According to B3LYP, Cr23C6 (Fm-3m) has a net magnetization of 0.14 Bohr magnetons per atom.
At the BEEF-vdW level, monoclinic CrS (remark: in its own antiferromagnetic order) shows a net magnetization of 0.00 Bohr magnetons per atom.
According to revTPSS, filled skutterudite CeRu4P12 has a net magnetization of 0.00 Bohr magnetons per atom.
According to PBE0, o-Fe7C3 (Pnma) (remark: it relaxed far from the starting structure; in its own antiferromagnetic order) has a net magnetization of 0.00 Bohr magnetons per atom.
According to OFR2, PrNi5 (P6/mmm) (remark: 4f moments left out) has a net magnetization of 0.26 Bohr magnetons per atom.
At the revPBE level, half-Heusler NbFeSb shows a net magnetization of 0.00 Bohr magnetons per atom.
According to revTPSS, CaMn2O4 marokite (remark: in its own antiferromagnetic order) has a net magnetization of 0.00 Bohr magnetons per atom.
According to BLYP, YBCO (Ba2YCu3O7) has a net magnetization of 0.00 Bohr magnetons per atom.
According to revPBE, La4Cu6MnS10 (P-1) (remark: in its own antiferromagnetic order) has a net magnetization of 0.00 Bohr magnetons per atom.
At the HSE06+D3 level, CoNb2O6 (Pbcn) (remark: D3 may have made this false) shows a net magnetization of 0.33 Bohr magnetons per atom.
According to LAK, LuNi2B2C (I4/mmm) has a net magnetization of 0.00 Bohr magnetons per atom.
As measured, FePt (P4/mmm) has a net moment of 1.7 μB/atom. At the AM05 level, L10 FePt (P4/mmm) (remark: in its own antiferromagnetic order) shows a net magnetization of 0.00 Bohr magnetons per atom.
At the rVV10 level, CaTi2O4-type MgCr2O4 (remark: in its own antiferromagnetic order) shows a net magnetization of 0.00 Bohr magnetons per atom.
According to HSEsol, Heusler Ru2MnGa (Fm-3m) (remark: in its own antiferromagnetic order) has a net magnetization of 0.00 Bohr magnetons per atom.
According to rev-vdW-DF2, A15 V3Sn (Pm-3n) has a net magnetization of 0.00 Bohr magnetons per atom.
Measurements on NbCo3 (C15, Fd-3m) find a saturation moment per atom of 0.128 μB. At the revPBE level, NbCo3 (P63mc) shows a net magnetization of 0.67 Bohr magnetons per atom.